Computed values

vacancy-ordered double perovskite Cl$_{6}$Rb$_{2}$Zr(111) slab (space group Fm$\bar{3}$m), 5.8 Å slab by PBEsol -> surface formation energy 0.06 J/m^2
AgHfPd$_{2}$(110) slab (space group P4/mmm), 4.8 Å slab by r2SCAN -> surface formation energy 1.40 J/m^2
Ru$_{6}$Sc$_{5}$Zr (space group Immm) by PET-OMAD-S (machine-learned potential) -> lowest zone-center optical phonon frequency (negative if imaginary) 119.5 cm-1
CaF$_{8}$LiU (space group I$\bar{4}$), neutral F vacancy defect (2-fold site), 33 atoms per supercell by PBEsol -> average outward relaxation of the first-neighbor shell around the defect 0.179 angstrom, maximum host-atom displacement 1.110 angstrom
β-AuTi$_{3}$, substitutional Ru impurity at the Ti site, sublattice concentration 1/24 by r2SCAN -> cell parameter a 5.071 angstrom, doped-site bond distance d$_{avg}$, averaged over the 14 nearest neighbours 2.925 angstrom, change in cell volume per atom -0.794 %
Ta7Nb (space group I4/mmm), (100) surface, 7.0 Å film by r2SCAN+SOC (remark: doubtful) -> density of electronic states g(E) within roughly 0.2 eV on either side of the Fermi level 1.267 states/eV per atom
In2Ga2AlSb5 (space group I-4m2), (100) surface, 6.7 Å film by HSE12s -> calculated band-gap energy 0.43 eV
2H-Te$_{2}$W (space group P6$_{3}$/mmc), substitutional Ge impurity at the Te site, sublattice concentration 1/16 by TM (remark: doubtful: it includes the strain energy of another functional's geometry) -> energy of substitution 1.85 eV
Sb2OS2 (space group Cmc21) by PBEsol -> mean atomic volume 20.6 Å3/atom; vs experiment: Sb2OS2 (P-1): volume = 22.01 Å³/atom (diffraction)
AlInS$_{2}$Se (space group Cmc2$_{1}$) by r2SCAN+D3(BJ) -> harmonic mean of the directional hole effective masses 0.840 mₑ
δ-Cr, substitutional Mo (14-fold site), sublattice concentration 1/32 by r2SCAN -> cell parameter a 4.528 angstrom, doped-site bond distance d$_{avg}$, averaged over the 14 nearest neighbours 2.665 angstrom, change in cell volume per atom 1.299 %
Cr$_{2}$V$_{3}$ (space group I4/mmm), substitutional W impurity at the Cr site, sublattice concentration 1/10 by MS1 (remark: doubtful: it includes the strain energy of another functional's geometry) -> energy of substitution 0.01 eV
AlO$_{4}$W(110) slab (space group C2/m), 14.5 Å slab by HSE03 -> calculated smallest valence-to-conduction band gap at the same k-point 1.754 eV
GaLa$_{3}$Zn$_{2}$(100) slab (space group Cmmm), 10.5 Å slab by mBEEF -> density of electronic states g(E) within roughly 0.2 eV on either side of the Fermi level 0.829 states/eV per atom
CGaNb$_{2}$ MAX phase, substitutional Mo impurity at the Nb site, sublattice concentration 1/16 by BEEF-vdW (remark: doubtful: it includes the strain energy of another functional's geometry) -> energy of substitution 0.83 eV
WPdNi4 (space group F-43m), neutral W vacancy, 24-atom cell, from the pure elements by SevenNet-l3i5 (machine-learned potential) -> E$_{form}$ 1.94 eV
Pd$_{9}$Sb$_{2}$Ta (space group P4/mmm), substitutional Zn impurity at the Pd site (site 1 of 4), with 5.56% zinc by PBEsol -> density of electronic states g(E) within roughly 0.4 eV on either side of the Fermi level 0.673 states/eV per atom
Al$_{3}$Ca$_{3}$Sn$_{2}$Zn (space group P$\bar{6}$2m) by PBEsol -> mean atomic volume 22.6 Å3/atom
GeIr (space group Pnma) by PBEsol -> density of electronic states g(E) within roughly 0.2 eV on either side of the Fermi level 0.579 states/eV per atom
Ba$_{2}$O$_{6}$TaTi (space group Fm$\bar{3}$m) by LDA (remark: doubtful) -> density of electronic states g(E) within roughly 0.4 eV on either side of the Fermi level 0.220 states/eV per atom
Bi$_{2}$Ga(110) slab (space group I4/mmm), 13.2 Å slab by HSE12s -> electron work function 4.02 eV
Ir$_{2}$P$_{2}$Sr (space group P3$_{2}$) by HSE06 -> calculated largest spacing between adjacent energy levels near the Fermi level 0.673 eV, calculated occupied-unoccupied gap 0.673 eV
Sc5AuAl4 (space group P4/mmm) by r2SCAN -> density of electronic states g(E) within roughly 0.4 eV on either side of the Fermi level 0.626 states/eV per atom
Pd$_{2}$PtTe$_{6}$ (space group P$\bar{3}$m1) by HSE06 -> density of electronic states g(E) within roughly 0.4 eV on either side of the Fermi level 0.373 states/eV per atom